| formula | symmetry | system | method | result | expt. |
|---|---|---|---|---|---|
| rhombohedral ruthenium aluminide | R-3m | - | r²SCAN | density of states within about 0.4 eV of the Fermi level 0.746 states/eV per atom; shear modulus (Hill average) 116.5 GPa; Young's modulus (Hill average) 297.8 GPa; elastic constant C11 389.6 GPa; elastic constant C12 147.2 GPa; elastic constant C13 132.8 GPa | RuAl (Pm-3m): shear modulus 106 GPa (polycrystal, experimental column of Table 8), Young's modulus 267 GPa |
| D019 titanium trialuminide | - | - | PBEsol | density of states within about 0.4 eV of the Fermi level 0.587 states/eV per atom; highest zone-centre vibration of the computed cell 356.9 cm⁻¹ | - |
| trigonal CoCuSn<sub>2</sub> | P-3m1 | - | rVV10 | density of states within about 0.4 eV of the Fermi level 0.650 states/eV per atom | - |
| D019 Ti3In | P63/mmc | - | SCAN | density of states within about 0.4 eV of the Fermi level 1.178 states/eV per atom | - |
| orthorhombic Mg<sub>3</sub>Hf<sub>3</sub>Cu<sub>3</sub>Zn<sub>2</sub>In | Imm2 | - | AM05 | density of states within about 0.4 eV of the Fermi level 0.365 states/eV per atom | - |
| orthorhombic ZrPdPt<sub>7</sub> | Fmm2 | - | PBEsol | density of states within about 0.4 eV of the Fermi level 0.832 states/eV per atom; shear modulus (Hill average) 92.69 GPa; Young's modulus (Hill average) 248.4 GPa; highest zone-centre vibration of the computed cell 213.2 cm⁻¹; energy of mixing from ZrPt8 and ZrPd8 in the I4/mmm structure -9.858 meV/atom; Poisson's ratio (Hill average) 0.340 | - |
| Ti<sub>3</sub>ZnC<sub>2</sub> MAX phase | - | - | HSE06 | density of states within about 0.4 eV of the Fermi level 0.311 states/eV per atom | - |
| Ta2Sn2S7Se | P3m1 | - | r2SCAN+rVV10 | density of states within about 0.4 eV of the Fermi level 0.303 states/eV per atom | - |
| orthorhombic ordered WGe<sub>0.25</sub>Si<sub>1.75</sub> | Pmm2 | - | HSE06 | density of states within about 0.4 eV of the Fermi level 0.072 states/eV per atom | - |
| cubic Ag<sub>3</sub>PoF | Pm-3m | - | r²SCAN | density of states within about 0.4 eV of the Fermi level 0.136 states/eV per atom | - |
| tetragonal YScTe | P4/nmm | - | PBEsol | density of states within about 0.4 eV of the Fermi level 0.843 states/eV per atom | - |
| In5AlN3P3 | P3m1 | +1.8% shear strain between [0001] and [1-100] | PBEsol | density of states within about 0.4 eV of the Fermi level 0.068 states/eV per atom; energy relative to the unstrained cell 0.576 meV/atom; shear stress 0.535 GPa | - |